Simulation summary

AsMnOs (P-62m) by GGA-PBE -> average volume per atom 14.9 A^3/atom
CeLuO3 (Pnma) by r2SCAN+U -> average volume per atom 14.4 A^3/atom
Al3CuY (I4mm) by GGA-PBE -> average volume per atom 18.3 A^3/atom
FeLiP (P4/nmm) by GGA-PBEsol -> average volume per atom 12.9 A^3/atom
AgP2Sn2 (R-3m) by rev-vdW-DF2 -> average volume per atom 22.9 A^3/atom
Br2La5Te4 (R-3m) by vdW-DF3-opt2 -> average volume per atom 33.5 A^3/atom
KNiO4V (Pna21) by r²SCAN -> average volume per atom 15.0 A^3/atom
LiPtSi (P4/nmm) by GGA-PBE -> average volume per atom 17.3 A^3/atom
Si4As2S11 (Cm) by r²SCAN -> average volume per atom 31.9 A^3/atom
Pt5Sn5Th3Zr2 (C2) by r²SCAN -> average volume per atom 24.4 A^3/atom
Mg3SSeTe (P21) by r2SCAN+rVV10 -> average volume per atom 26.9 A^3/atom
HgRaSe2 (Pmc21) by r2SCAN+rVV10 -> average volume per atom 32.9 A^3/atom
BaNaO6W2 (P4/mmm) by r²SCAN -> average volume per atom 12.5 A^3/atom
B2Bi2O3Te3 (R32) by r2SCAN+rVV10 -> average volume per atom 23.3 A^3/atom
FeHO2 (I4/m) by GGA-PBE -> average volume per atom 10.5 A^3/atom; vs experimental value: FeHO2 (Cmc21): volume = 9.31 Å³/atom (diffraction)
Ca2NI (R-3m) by GGA-PBE -> average volume per atom 23.1 A^3/atom
B19 CdMg by r²SCAN -> average volume per atom 20.9 A^3/atom; vs experimental value: volume = 21.31 Å³/atom (diffraction)
AgBiCa2 (P21/m) by r2SCAN+rVV10 -> average volume per atom 28.7 A^3/atom
LaRb2S4Sb (Cm) by r²SCAN -> average volume per atom 29.9 A^3/atom
Fe4GeAs3 (Pm) by r²SCAN -> average volume per atom 14.1 A^3/atom
Co3H5O9Se (Cm) by r2SCAN+U -> average volume per atom 9.6 A^3/atom
GaLi7Si2 (R-3m) by r²SCAN -> average volume per atom 14.6 A^3/atom
ScCdSbTe (P3m1) by HSE -> average volume per atom 30.0 A^3/atom
Mg3Sb4Sr3 (I-43d) by r²SCAN -> average volume per atom 30.5 A^3/atom